compound; symmetry; system; functional; remark; mean atomic volume [Å^3/atom]; measured
SnPbGeSi3N8; Pm, No. 6; +1% equibiaxial strain in (001); DFT (PBE); -; 13.1; -
Ge4SSe2Te; Pm, No. 6; -; rev-vdW-DF2; -; 24.2; -
hcp Ir; P63/mmc; -3% biaxial strain in the (0001) plane; TPSS; -; 13.9; unstrained Ir (Fm-3m): volume = 14.15 Å³/atom (diffraction)
Sc3AlN4; R-3m, No. 166; uniaxial [0001] strain of -2.4%; DFT (PBEsol); -; 10.3; -
CdGeN2; P3m1, No. 156; +1% equibiaxial strain in (0001); DFT (PBE); -; 14.2; -
LuOs3B2; P6/mmm; -1.6% biaxial strain in the (10-10) plane; PET-MAD-S 1.6 (machine-learned potential); -; 12.9; unstrained LuOs3B2 (P6/mmm): volume = 13.16 Å³/atom (diffraction)
W2SSe3; P2/m; -; GFN1-xTB (tight binding); -; 18.4; -
Sn2ZrS6; P-3m1, No. 164; -; MACE-MPA-0+D3(BJ) (machine-learned potential); -; 21.9; -
Fe15Co; Pm-3m, No. 221; uniaxial [001] strain of -1%; DFT (PBEsol); -; 10.9; -
InAg3O2; R-3m, No. 166; at p = 7.5 GPa; DFT (PBEsol); -; 16.5; -
Ta5NbN3; Cm; -1% biaxial strain in the (001) plane; MACE-MPA-0 (machine-learned potential); -; 13.5; -
B1 AlN; -; -; revPBE+D3(BJ); -; 8.0; AlN (P63mc): volume = 10.43 Å³/atom (diffraction)
NaLaHf2O6; Fm-3m, No. 225; at p = 12 GPa; r2SCAN meta-GGA; -; 12.9; -
InGaO3; R3c; +1.5% biaxial strain in the (0001) plane; AM05; -; 11.4; unstrained InGaO3 (P63/mmc): volume = 11.42 Å³/atom (diffraction)
Fe9PtNi2; P4/mmm, No. 123; -; EAM (force field); doubtful: it relaxed to a cell whose proportions differ from the given one's by over 8%; 11.6; -
SrScCu10; P6/mmm, No. 191; -; DFT (PBE); -; 15.2; -
NaCl-type CsH; -; -; r2SCAN meta-GGA; -; 32.5; volume = 32.40 Å³/atom (diffraction)
MnFe4Co2; Fmm2, No. 42; +0.8% equibiaxial strain in (001); MACE-MPA-0 (machine-learned potential); -; 11.7; -
CoCuAl2; Cmmm, No. 65; -; SevenNet-l3i5 (machine-learned potential); -; 14.6; -
lithium niobite (LiNbO2); -; +2% equibiaxial strain in (0001); MACE-MPA-0 (machine-learned potential); -; 10.5; unstrained LiNbO2 (P63/mmc): volume = 9.66 Å³/atom (diffraction)
Ti2Cl3I3; Pm, No. 6; uniaxial [010] strain of +1.5%; PBE+D3(BJ); -; 29.7; -
BaGa2H2; P-3m1; +3% uniaxial strain along [0001]; rev-vdW-DF2; -; 17.6; unstrained BaGa2H2 (P-3m1): volume = 17.40 Å³/atom (diffraction)
InN; P-6m2; -; AM05; -; 13.3; InN (P63mc): volume = 15.39 Å³/atom (diffraction)
Pb3Si5; R3m, No. 160; -; DFT (PBE); -; 28.0; -
A15 Ta3Si; Pm-3n; +3% uniaxial strain along [110]; DFT (PBE); -; 17.0; -
MnCuAlSn; P4mm, No. 99; +2.4% equibiaxial strain in (001); DFT (PBEsol); -; 15.0; -
In4ScAl3N8; Cm, No. 8; -; DFT (PBE); -; 13.7; -
Pb6S5Se; C2/m; -; PET-OMat-S (machine-learned potential); -; 27.6; -
Sn5MgO6; P4mm, No. 99; -; r²SCAN+D3(BJ); -; 17.3; -
HfZrNbN3; I4mm, No. 107; -; r2SCAN meta-GGA; -; 11.5; -
beta-Si3N4; P63/m; -2.4% biaxial strain in the (10-10) plane; non-SCC DFTB (tight binding); -; 10.2; unstrained Si3N4 (P63/m): volume = 10.40 Å³/atom (295 K, diffraction)
MoTa2VO8; Cm, No. 8; -; DFT (PBE); -; 13.2; -